Simulation summary

Crystal, Symmetry, System, experiment, Functional, Cell volume per atom [A^3/atom]
lithium zirconium nitride, No. 164, +1.5% uniaxial strain along [11-20], -, PET-OMat-S+D3(BJ) (machine-learned potential), 9.9
B1 zinc(II) oxide, -, +0.5% biaxial strain in the (001) plane, unstrained ZnO (P63mc): volume = 11.80 Å³/atom (diffraction), DFT (PBEsol), 9.8
InGaAs2, R-3m, -, -, DFT (PBE), 21.7
Cd3ZnSe4, Pc, -, -, DFT (PBEsol), 26.7
In3PAs2, C2, C2 order with 56% unlike pairs, -, DFT (PBE), 28.8
PbGeSi14, No. 111, -, -, MACE-MPA-0 (machine-learned potential), 21.7
CS2, Ima2, -, -, DFT (PBEsol), 19.0
ZrTa4C5, No. 12, +2.4% biaxial strain in the (001) plane, -, DFT (r2SCAN), 11.9
HfSnS4, I41/a, -, -, DFT (PBE), 21.3
A15 Nb3Si, No. 223, at 2 GPa, Nb3Si (Pm-3m) at ambient pressure: volume = 18.79 Å³/atom (diffraction), DFT (PBE), 16.5
HfZrPdAl, F-43m, -, -, DFT (PBE), 18.6
B4NPAs2, No. 25, -, -, PBE+D3(BJ), 14.8